Simulation summary

vdW-DF-cx run on BaLaMn2S5 in P4/mmm, +0.75% isotropic strain within the (001) plane finished: magnetic moment per atom = 0.94 μB/atom
DFT (PBEsol) run on CdMoN2 in P6_3mc, uniaxial strain ε = -0.5% along [0001] finished: density of electronic states g(E) within roughly 0.2 eV on either side of the Fermi level = 0.147 states/eV per atom, strain-induced change in total energy = 0.560 meV per atom, uniaxial stress σ (positive in tension) = -2.033 GPa
DFT (PBEsol) run on ordered Hf0.5Ti0.5F3 in Fm-3m (remark: doubtful: the cell is unstable against strain in DFT) finished: polycrystalline shear modulus in the Voigt-Reuss-Hill approximation = 31.22 GPa, Young's modulus (Voigt–Reuss–Hill average) = 83.68 GPa, single-crystal elastic constant C11 = 223.6 GPa, single-crystal elastic constant C12 = 19.02 GPa, single-crystal elastic constant C44 = 9.94 GPa, ν_VRH = 0.340
DFT-LDA run on CaCrH6 in R-3 (remark: doubtful: it relaxed to a cell whose proportions differ from the given one's by over 8%) finished: volume = 7.2 Å³ per atom
r2SCAN meta-GGA run on Zr2Li3Ga in Fmmm finished: volumetric mass density = 4.239 g cm⁻³, ⟨d_NN⟩ = 2.688 angstrom, cell parameter a = 5.584 angstrom, cell parameter along the b axis = 9.321 angstrom, unit-cell parameter c = 16.44 angstrom, Li-site bond length averaged over the 3 nearest neighbours = 2.728 angstrom
SevenNet-0 (machine-learned potential) run on SrNi2Pb2 in I4/mmm (remark: doubtful: it relaxed to a cell whose proportions differ from the given one's by over 8%) finished: volume = 23.6 Å³ per atom
HSE06 hybrid DFT run on SrCaPtCuAl4 in C2, atomic ordering with C2 symmetry (remark: doubtful: it includes the strain energy of another functional's geometry) finished: total energy with respect to the Amm2-ordered phase = 4.510 meV per atom
DFT (PBEsol) run on Zr2TiZn3 in P4/mmm finished: min. optical phonon freq. at Γ (imag. as negative) = 105.4 cm^-1
LAK run on Y6ScGaN8 in P2/m finished: theoretical E_g (direct) = 0.962 eV
GAM run on Cu4Zn2SiGeSe6Te2 in Pm, +3.6% shear strain between [010] and [100] finished: strain-induced change in total energy = 2.648 meV per atom, shearing stress (τ) = 0.950 GPa
PET-MAD-S 1.6 (machine-learned potential) run on La2IrIn8 in P4/mmm, uniaxial strain ε = +1% along [110] finished: volume = 25.0 Å³ per atom; vs experiment: unstrained La2IrIn8 (P4/mmm): volume 24.79 Å³/atom (293 K, diffraction)
MACE-MPA-0 (machine-learned potential) run on Co2In in C2/m finished: min. optical phonon freq. at Γ (imag. as negative) = 66.99 cm^-1
HSE06 hybrid DFT run on ZnPb3O4 in Amm2 finished: threshold energy for strong absorption (10 per micrometer) = 2.632 eV, R(589 nm) = 20.37 %, RI at 589 nm = 2.642, k at 589 nm = 0.092, RI at 193 nm = 2.060, k at 193 nm = 1.251
DFT-LDA run on Ir7Co in I4/mmm finished: volume = 13.4 Å³ per atom
SevenNet-l3i5 (machine-learned potential) run on SrCuSe2 in Cmcm, +2.4% biaxial strain in (001), no Poisson relaxation finished: strain-induced change in total energy = 7.546 meV per atom, mean in-plane stress (negative in compression) = 1.760 GPa
DFT-LDA run on ordered PbGe0.25Si1.75 in P3m1, pressure: 4 GPa finished: theoretical E_g = 0.00 eV